DFT results

- SnS2 [I-42d], (110) surface, 8.1 Å film: GGA-PBE (remark: doubtful: it includes the strain energy of another functional's geometry) surface energy 0.5 J/m2
- Al2CO [P-6m2], (11-20) surface, 5.2 Å film: HSEsol electron affinity 2.7 eV
- VTi2HfO8 [Cm, #8]: r²SCAN calculated band gap 0.9 eV
- 1T-HfS2, under +3% of biaxial strain in the (0001) plane: GGA-PBE calculated widest gap near the Fermi level 0.997 eV, calculated gap between filled and empty levels 0.997 eV; vs expt.: unstrained HfS2 (CdI2-type layered hexagonal, P-3m1): band gap 2.01 eV (single crystal, 300 K, optical absorption)
- Na2K2H4SeS3 [Cm, #8]: GGA-PBEsol (remark: doubtful: it includes the strain energy of another functional's geometry) energy of mixing from KNaH2S2 and KNaH2Se2 in the Pm structure -0.584 meV/atom
- rock-salt AgCl, (110) facet, 3.8 Å film: PW91 electron affinity 4.3 eV; vs expt.: AgCl (Fm-3m): electron affinity 3 eV
- ordered Cd0.5Hg0.5S0.5Se0.5 [R3m, #160], (11-20) facet, 4.3 Å film: GGA-PBE surface energy 0.2 J/m2
- VTiO4 [Pc, #7]: optB88-vdW density of states within about 0.4 eV of the Fermi level 0.357 states/eV per atom, spin polarisation near the Fermi level 88.13 %, largest spin moment on one atom 0.899 μB
- ZrO2 [Pca2_1, #29]: GGA-PBE (remark: doubtful: it includes the strain energy of another functional's geometry) energy of formation -3.4 eV/atom; vs expt.: ZrO2 (baddeleyite, P21/c): formation enthalpy -1100.6 kJ/mol (298 K)
- Pb3Sn2Se2Te3 [Imm2], (010) surface, 6.3 Å film: HSE electron affinity 3.1 eV
- ordered Sr0.5Ca0.5TiO3 [I-42m, #121], (100) facet, 10.9 Å film: r²SCAN surface energy 1.1 J/m2
- ordered Si0.5Ge0.5 [R3m, #160], C-for-Ge substitution (next to 1 Ge and 3 Si), 6.25% C: GGA-PBE lattice constant a 3.908 Å, lattice constant c 38.29 Å, mean distance from the doped site to its 4 nearest neighbours 2.084 Å, change in volume per atom -3.930 %
- ordered Sb2S1.5Se1.5 [Pmn2_1, #31]: DFT-LDA mean electron mass 0.37 m_e
- wurtzite ZnTe [P63mc]: HSE06@PBE calculated band gap 1.9 eV; vs expt.: ZnTe (P63mc): band gap 2.3 eV (nanostructure, micro-photoluminescence of single nanowires at room temperature)
- ordered MoSe0.5S0.5Te, two-dimensional (2D) nanosheet: HSE (remark: doubtful: it includes the strain energy of another functional's geometry) energy of mixing from MoSeTe and MoSTe as such sheets -2.478 meV/atom
- NbTiC2 [P4/mmm, #123], (110) facet, 4.4 Å film: GGA-PBE density of states within about 0.2 eV of the Fermi level 0.377 states/eV per atom
- Hf2NbTi2C5 [Imm2]: GGA-PBEsol volume 11 Å³/atom
- SiSSe [P3m1, #156], two-dimensional (2D) nanosheet, 2 layers: PBEsol+D3(BJ) mean electron mass 0.25 m_e
- ordered Mg0.75Hg0.25O [Cmmm, #65], neutral Hg antisite on the Mg site (site 1 of 2), 32-atom cell: GGA-PBE mean outward shift of the defect site's first shell of neighbours 0.185 Å, largest shift of a host atom 0.199 Å
- MoReCr2O12 [Pm, #6]: r2SCAN+rVV10 (remark: doubtful: it includes the strain energy of another functional's geometry) energy of formation -1.7 eV/atom
- L12 Cu3Pt, Zn-for-Pt substitution, 1 in 8: optB86b-vdW density of states within about 0.4 eV of the Fermi level 0.336 states/eV per atom
- In3Pd2 [P-3m1, #164], Zn-for-In substitution (11-fold site), 1 in 18: GGA-PBE lattice constant a 4.595 Å, lattice constant c 5.599 Å, mean distance from the doped site to its 11 nearest neighbours 2.992 Å, change in volume per atom -1.031 %
- GaAlAsBi [R3m], (11-20) surface, 8.6 Å film: DFT-LDA electron affinity 4.2 eV
- TaTiO4 [P2_1/c, #14]: GGA-PBE density 7.056 g/cm³, mean distance to the nearest neighbour 2.009 Å, lattice constant a 5.646 Å, lattice constant b 4.772 Å, lattice constant c 5.657 Å, β of the conventional cell 115.3 °